Computed values

ScIn2GaO6 in No. 146, neutral Ga_In (site 2 of 2), 40-atom supercell by RPBE => theoretical largest spacing between adjacent energy levels near the Fermi level 2.276 eV, theoretical E_gap (HOMO-LUMO) 2.276 eV
HfZr3O8 in I-42m by PBEsol => theoretical largest spacing between adjacent energy levels near the Fermi level 4.064 eV, theoretical E_gap (HOMO-LUMO) 4.064 eV
W3MoS8 in Imm2, neutral S vacancy (site 3 of 4), 24-atom cell by GFN1-xTB (tight binding) => theoretical largest spacing between adjacent energy levels near the Fermi level 0.281 eV, theoretical E_gap (HOMO-LUMO) 0.281 eV [measured: Mo0.25W0.75S2 (alloy, P63/mmc): optical gap = 1.9 eV (1 layer, reflectance contrast at room temperature)]
HfZrGe2O8 in I-4m2, Al substituting for Ge (site 1 of 2), 1 in 6 by LAK => theoretical largest spacing between adjacent energy levels near the Fermi level 5.129 eV, theoretical E_gap (HOMO-LUMO) 0.048 eV
InGaAl2N4 in No. 111 by HSE06 => theoretical largest spacing between adjacent energy levels near the Fermi level 3.132 eV, theoretical E_gap (HOMO-LUMO) 3.132 eV
Ba3SrO4 in No. 221, neutral V_O (next to 6 Ba), 32-atom supercell by PBE (remark: doubtful: the moment doesn't fit the electron count, so bands are partly filled on this k-mesh) => theoretical largest spacing between adjacent energy levels near the Fermi level 1.472 eV, theoretical E_gap (HOMO-LUMO) 0.000 eV
K2TaNbO6 in No. 225, Ca_K, site fraction 1/6 by PBEsol => theoretical largest spacing between adjacent energy levels near the Fermi level 1.645 eV, theoretical E_gap (HOMO-LUMO) 0.000 eV [measured: undoped KTa0.5Nb0.5O3 (alloy): band gap = 3.6 eV]
ThCl4 in No. 141 by r2SCAN => theoretical largest spacing between adjacent energy levels near the Fermi level 4.194 eV, theoretical E_gap (HOMO-LUMO) 4.194 eV
AlTaO4 in Pbcn, neutral Ta vacancy, 48-atom cell by HSE06@PBE => theoretical largest spacing between adjacent energy levels near the Fermi level 2.134 eV, theoretical E_gap (HOMO-LUMO) 1.424 eV, total spin moment per cell 2.984 μ_B, maximum local spin moment 0.653 μ_B
Ge3Si5 in No. 6, P_Si (site 4 of 5), site fraction 1/20 by LDA => theoretical largest spacing between adjacent energy levels near the Fermi level 0.313 eV, theoretical E_gap (HOMO-LUMO) 0.000 eV
Li6SbAsO8 in No. 3, neutral V_O (next to 1 As), 32-atom supercell by HSE06 => theoretical largest spacing between adjacent energy levels near the Fermi level 4.075 eV, theoretical E_gap (HOMO-LUMO) 4.075 eV
C, Ge substituting for C in a sheet, 1 in 32 by HSE06 => theoretical largest spacing between adjacent energy levels near the Fermi level 0.542 eV, theoretical E_gap (HOMO-LUMO) 0.542 eV